First-principles data

ZrTiB4 (space group #191) was studied in the RPA on formation and cohesion (on PBEsol's orbitals) (remark: from hcp Zr and hcp Ti), where its formation energy by the RPA equals -1.05 eV per atom.

Within r2SCAN, Mg3PCl3 (space group #221) is found to have a formation energy of -1.63 eV/atom.

Li5CoN3 (space group #12) was studied in r2SCAN, where its net magnetic moment equals 0.00 μB/atom.

Within r²SCAN+rVV10, AsCl7 (space group #11) is found to have a density of 2.09 g/cm³, an energy above competing phases of 51 meV/atom and a cohesive energy of 2.04 eV/atom.

Within r²SCAN+rVV10, CsCoFeO4 (space group #82) is found to have a density of 3.84 g/cm³, an energy above competing phases of 65 meV/atom and a cohesive energy of 4.69 eV/atom.

Within HSE06, NaBaAlF6 (space group #131) is found to have a calculated band gap of 9.60 eV.

LiAl3O2N2 (space group #164) was studied in r2SCAN, where its shear modulus equals 100 GPa and its Young's modulus equals 248 GPa.

Within r2SCAN, NaThFeH5 (space group Imm2) is found to have a formation energy of -0.36 eV/atom.

Cs2SiF6 (space group #225) was studied in r²SCAN+rVV10, where its calculated band gap equals 8.12 eV.

NaCoS2 (space group P-1) was studied in r2SCAN, where its net magnetic moment equals 0.00 μB/atom.

Ni2Mo3O8 (space group #186) was studied in r²SCAN+U, where its net magnetic moment equals 0.00 μB/atom.

Measurements on WSe2 (P63/mmc) find a smallest direct gap of 1.78 eV (2H, single crystal, 117 K, A exciton series limit, n = 2 to 5, thickness above 200 nm, exciton absorption series). Within HSE06, 2H-WSe2 (space group P63/mmc) is found to have a calculated least direct gap of 1.97 eV.

NaBiTi2O6 (space group Fm-3m) was studied in r2SCAN, where its volume equals 11.5 Å³/atom.

Within rev-vdW-DF2, NaN3 (space group #194) is found to have a volume of 18.8 Å³/atom.

EuCo2Al9 (space group #191) was studied in r2SCAN, where its net magnetic moment equals 0.58 μB/atom.

NaBaP (space group #189) was studied in HSE06, where its net magnetic moment equals 0.00 μB/atom.

Within r2SCAN, CsCuCrSe3 (space group #63) (remark: the magnetic order is undecided) is found to have a largest atomic moment of 2.93 μB, a magnetisation of 0.18 T, a size of the spin polarisation at Fermi level of 66 % and a lead of parallel spins over the best other order of 2 meV per magnetic atom.

Within r²SCAN+U, FeVWO7 (space group #146) is found to have a volume of 17.6 Å³/atom.

Within r²SCAN+U, NaNi3O4 (space group Immm) is found to have a volume of 9.3 Å³/atom.

Within r2SCAN, Pd5SnP (space group P4/mmm) is found to have a volume of 15.6 Å³/atom.

Within r2SCAN, KOCN (space group #46) is found to have a net magnetic moment of 0.00 μB/atom.

PdCl2 (space group #15) was studied in G0W0@r²SCAN (with r²SCAN's spin-orbit coupling added), where its calculated least direct gap by G0W0 with spin-orbit coupling equals 2.88 eV and its calculated excess of the least direct gap over the band gap by G0W0 with spin-orbit coupling equals 0.40 eV.

tetragonal double perovskite Sr2CdWO6 was studied in r²SCAN+rVV10, where its formation energy equals -2.67 eV/atom.

RbK3Cl5 (space group #12) was studied in r²SCAN+rVV10, where its formation energy equals -2.02 eV/atom.

Within r²SCAN+rVV10, RbSbTe2 (space group #166) is found to have a density of 5.21 g/cm³, an energy above competing phases of -3 meV/atom and a cohesive energy of 2.76 eV/atom.

Cs3Er2Sb3 (space group #63) was studied in r2SCAN (remark: 4f moments left out), where its net magnetic moment equals 0.00 μB/atom.

Within r2SCAN, Co3Ni2Be4P (space group #129) (remark: the magnetic order is undecided) is found to have a net magnetic moment of 0.03 μB/atom.

RbNbO3 (space group P-1) was studied in PBE, where its density equals 4.14 g/cm³, its energy above competing phases equals -109 meV/atom and its cohesive energy equals 5.94 eV/atom.

In the lab, LiFePO4 (Pnma) shows a volume of 10.39 Å³/atom (293 K, diffraction). Within PBE, LiFePO4 (space group Cmcm) is found to have a volume of 10.3 Å³/atom.

Sr5TlAl5 (space group #187) was studied in r2SCAN, where its net magnetic moment equals 0.00 μB/atom.

3R-AgScO2 was studied in HSE06, where its calculated least direct gap equals 4.16 eV.

Within r2SCAN, Ar2AgVF6 (space group Fm-3m) is found to have a calculated band gap of 1.62 eV.